Compound & Space group & System & Method & Calculated band gap [eV] & measured \\
\hline
cubic PtRhMo4 & No. 216 & fixed Cr4RhPt cell & GGA-PBEsol & 0.00 & - \\
wurtzite boron phosphide & - & applied [1-100]–[11-20] shear of +4.5% & PBE0-1/3 & 2.42 & unstrained BP (F-43m): band gap 2.0 eV (300 K) \\
monoclinic Al3GaAs2P2 & No. 6 & -1.5% uniaxial strain parallel to [010] & PBEsol+SOC & 1.16 & - \\
orthorhombic SnIn2MgAs4 & No. 42 & - & CAM-B3LYP & 3.19 & - \\
tetragonal SnNa2H5F & No. 107 & - & HSE & 1.29 & - \\
orthorhombic TaRbH6 & No. 47 & external pressure of 2.5 GPa & r2SCAN+D3(BJ)-ATM & 0.00 & - \\
BN & F-43m & +3.6% shear strain between [110] and [001] & RS-DDH & 6.16 & unstrained BN (cubic, F-43m): band gap 6.0 eV (uncertainty 0.5 eV, X-ray emission spectra) \\
trigonal zinc oxide (ZnO) & No. 156 & ε_biax = +3.6% in the (0001) plane & M08-HX & 5.74 & unstrained ZnO (P63mc): band gap 3.44 eV (0 K) \\
H2Zn2O3 & P-3m1 & - & HSE06+D3(BJ) & 3.35 & - \\
orthorhombic Al3Cu2Pt3Ir & No. 25 & - & HSE & 0.00 & - \\
UCo5Si3 & P4/mmm & - & HSE & 0.00 & - \\
orthorhombic GaAlPBi & No. 31 & - & LDA & 0.00 & - \\
tetragonal NiMn & No. 123 & fixed MnPd cell & AM05 & 0.00 & unstrained NiMn (L1_0, P4/mmm): band gap 0 eV (a metal, no gap) \\
Sn4Si7C & Pm & -2% biaxial strain in the (010) plane & GGA-PBEsol & 0.00 & - \\
tetragonal SnCa6SiO2 & No. 123 & - & WC & 0.00 & - \\
tetragonal Cu2Y2Sr3O5Se2 & No. 139 & fixed Sr3Sc2Cu2O5Se2 cell & GGA-PBEsol & 1.16 & - \\